According to r2SCAN, RuNbO4 [Cmmm, #65] (+2.4% biaxial strain in the (001) plane, other dimensions held) has a magnetic moment of 0.21 μB per atom. According to revPBE, CoFe3B4 [Pm, #6] has a magnetic moment of 0.44 μB per atom. At the PBE level, Fe2Co3Pt3 [Pmmm] (on the lattice of Fe2Co3Au3) shows a magnetic moment of 1.55 μB per atom. At the PBEsol level, fct PtFe (-1.5% biaxial strain in the (110) plane) (remark: not the ground state) shows a magnetic moment of 0.00 μB per atom. Measurements on unstrained PtFe (P4/mmm) find a net moment of 1.7 μB/atom. According to PBEsol, MnS2 [Pnma, #62] (+0.8% biaxial strain in the (001) plane) has a magnetic moment of 0.00 μB per atom. According to PBE, HfTi2VO8 [Cmmm, #65] (-0.8% biaxial strain in the (010) plane) has a magnetic moment of 0.08 μB per atom. At the PBEsol level, Mn3Co6Ga2Si [I4/mmm, #139] (+1% biaxial strain in the (001) plane, other dimensions held) shows a magnetic moment of 1.09 μB per atom. According to PBEsol, AgMn4O8 [R-3m, #166] (+0.8% uniaxial strain along [11-20]) has a magnetic moment of 0.85 μB per atom. At the PBE level, Ru5CoSi2Ge [Amm2] shows a magnetic moment of 0.19 μB per atom. At the LDA level, SrCaVO4 [I4mm] (+3% shear strain between [110] and [001]) shows a magnetic moment of 0.11 μB per atom. According to PBEsol, Fe5Ni [Cmmm] (+1% uniaxial strain along [100], other dimensions held) has a magnetic moment of 1.94 μB per atom. At the LDA (VWN) level, FeB [Pnma, #62] shows a magnetic moment of 0.54 μB per atom. Experimentally, it has a saturation moment per atom of 0.56 μB (FeB type, bulk magnetic measurements). According to PBE+U, V3C2F [P-4m2, #115] (+2.4% biaxial strain in the (001) plane) has a magnetic moment of 1.00 μB per atom. At the PBEsol level, L21 MnRh2Sn shows a magnetic moment of 1.17 μB per atom. In the lab, it shows a saturation moment per atom of 0.775 μB (Heusler, 5 K). According to r2SCAN, K6TiVO7 [Pc, #7] has a magnetic moment of 0.07 μB per atom. According to HSE06, MnZn2S3 [I-4m2, #119] has a magnetic moment of 0.00 μB per atom.